Simulation summary

- Ni3Si2Y (#191): r2SCAN meta-GGA magnetic moment 0.13 μB/atom
- sulvanite-type Cu3NbTe4: r²SCAN, of the electrons alone, at long wavelengths Δn 0.000, refraction index 3.066
- chalcopyrite CdSiAs2 (I-42d): Boltzmann equation in r²SCAN+rVV10 off-diagonal fraction κOD/κL at room temperature (BTE, r2SCAN) 1.54 %, κph anisotropy ratio (max/min, 300 K, r2SCAN-BTE) 1.13, minimum over directions of the lattice thermal conductivity κl at room temperature from r2SCAN Boltzmann transport 6.83 W/m·K, average phonon broadening relative to mode frequency at room temperature from the BTE with the r2SCAN functional 1.01 %, BTE-calculated mean phonon thermal conductivity κph at room temperature using the r²SCAN functional 7.41 W/m·K
- C3NbTa2 (#71): Meep, on r²SCAN polarization extinction ratio (PER) of the wire grid at 365 nm 19.0 dB, WGP transmittance at 365 nm 70 %
- Sc3InS6 (R3): r2SCAN meta-GGA r2SCAN-BTE κl ∥ a at room temperature 2.75 W/m·K, κph(300 K) parallel to b from the Peierls–Boltzmann equation at the r²SCAN level 2.75 W/m·K, phonon thermal conductivity along the c axis at room temperature from r2SCAN Boltzmann transport calculations 3.14 W/m·K, phonon MFP at 50% of cumulative κL at room temperature from the Boltzmann transport equation with r2SCAN 47.9 nm, direction-averaged phonon thermal conductivity of the isotopically pure crystal at room temperature from the Boltzmann transport equation with r2SCAN 2.88 W/m·K, fractional four-phonon contribution to the inverse lifetime of heat-carrying phonons at room temperature from Boltzmann transport theory at the r2SCAN level 5.9 %
- AsRh2Sn (#14): r²SCAN, from the Fermi surface mean plasma frequency 1.95 eV
- Ca2In5Bi (Pbam): r2SCAN meta-GGA V/N 26.8 Å³/atom
- S3Zr (#11): Boltzmann equation in r²SCAN+D4 off-diagonal fraction κOD/κL at room temperature (BTE, r2SCAN) 0.96 %, BTE-calculated mean phonon thermal conductivity κph at room temperature using the r²SCAN functional 12.07 W/m·K, r2SCAN+vdW average phonon linewidth-to-frequency ratio at room temperature 1.1 %, minimum over directions of the lattice thermal conductivity κl at room temperature from r2SCAN Boltzmann transport 1.45 W/m·K, lattice thermal conductivity anisotropy κ_max/κ_min at room temperature (dispersion-corrected r2SCAN) 16.1
- Li2Mg3Si2 (#160): r2SCAN meta-GGA r2SCAN-BTE phonon thermal conductivity at room temperature, maximised over all directions 3.58 W/m·K
- V5C2 (C2/m), (021) surface: r2SCAN meta-GGA surface energy σ 3.03 J m-2
- AlGa2InO6 (#15): r2SCAN meta-GGA V/N 11.0 Å³/atom
- LaCuS2 (P21/c): r2SCAN meta-GGA mass density 5.33 g/cm³, energy relative to competing phases 12 meV per atom, cohesive energy 5.13 eV per atom [expt.: density 5.29 g/cm³ (monoclinic, single crystal, directly measured density)]
- Ni2Pd3 (#15): r2SCAN meta-GGA V/N 13.5 Å³/atom
- Li6ZnGe2 (P3m1), (01-13) surface: r2SCAN meta-GGA surface energy σ 0.62 J m-2
- wurtzite AsIn: r²SCAN+rVV10 B0 60 GPa [expt.: AsIn (zincblende, F-43m): bulk modulus 60 GPa]
- Br5Ca4P (#12): perturbation theory (r²SCAN) clamped-ion permittivity ε∞ used for AMSET transport calculations 3.6
- Ba4P4Si (#218): HSE06 hybrid DFT calculated min. direct gap 1.75 eV, calculated SOC-corrected band gap 1.73 eV
- O6Sc2W (#136): AMSET without the carriers' screening of phonons (r²SCAN's bands fitted to HSE06's, with spin-orbit coupling) n-type carrier mobility at 900 K computed with AMSET 1 cm2/V·s, n-type PF_max at 900 K calculated with AMSET 2.2 μW/(cm K²), n-type Seebeck coefficient S (10¹⁹ cm⁻³, 900 K, AMSET) -531 μV/K, ZT at optimal n-type doping (T = 900 K, assumed κL) 0.18, μe (AMSET, 900 K, second-best axis) 0.0 cm2/V·s, Fröhlich scattering rate for electrons in the pristine material at 900 K 647.1 per ps
- Ca4F6O (#137), temperature: 300: Boltzmann equation in the hybrid HSE06 average κL at room temperature (HSE06, BTE) 4.56 W/m·K, phonon thermal conductivity κph in the direction where it is lowest, from the Boltzmann equation with HSE06 at room temperature 4.40 W/m·K, ratio of maximum to minimum directional lattice thermal conductivity at room temperature from the Boltzmann transport equation with HSE06 1.06, HSE06 mean relative line width of the phonon modes at room temperature from the Peierls-Boltzmann equation 2.75 %, coherence (tunnelling) conductivity normalised to total κL at room temperature (HSE06 + BTE) 16.52 %
- CuGa3P2Se2 (#42), temperature: 600, bands: hse06, carriers: holes, doping: 19: r²SCAN's bands fitted to HSE06's (with spin-orbit coupling) SOC-included HSE06 gap of the input bands 1.25 eV
- MgP4Si2Zn (#82): r²SCANh magnetic moment 0.00 μB/atom
- quartz-type AsBO4: HSE06 hybrid DFT calculated band gap 6.57 eV
- AuLiTe (#216): r2SCAN meta-GGA magnetic moment 0.00 μB/atom
- Ba2Cu3GdO6 (#123), gap: own, wavelength: 428, period: 117, width: 35, height: 176: r²SCAN+U, with independent particles n (film, λ = 428 nm) 2.29, film k at 428 nm 0.33
- InS3Sn (#162): r²SCAN+rVV10 B0 32 GPa
- triclinic Gd2O7Si2: r2SCAN meta-GGA E_form -3.44 eV per atom
- HgCd4Te5 (R3m): r²SCAN+rVV10 r2SCAN-BTE phonon thermal conductivity at room temperature, maximised over all directions 1.56 W/m·K
- MgZr3Zn4 (I4/mmm): phonons alone in r²SCAN, at 300 K electron MFP at room temperature (r²SCAN, incl. SOC correction if any) 7.6 nm, phonon contribution to the electrical resistivity at room temperature at the r2SCAN level, with any spin-orbit coupling (SOC) correction included 35.86 uOhm cm
- monoclinic O2Zr (#14): r²SCAN+rVV10 calculated band gap 4.16 eV [expt.: band gap 5.5 eV]
- YNi4In6 (P-6m2), spin-orbit: if heavy: linear response in r²SCAN r2SCAN electron-phonon coupling constant λ including any spin-orbit correction 0.40
- Gd6WO12 (R-3): Meep, on r²SCAN with the gap of HSE06 polarization extinction ratio (PER) of the wire grid at 248 nm 6.7 dB, WGP transmittance at 248 nm 79 %
- MgCrO4 (Cmcm): r²SCAN+U with the gap of HSE06, with independent particles film k at 193 nm 0.87, n (film, λ = 193 nm) 2.32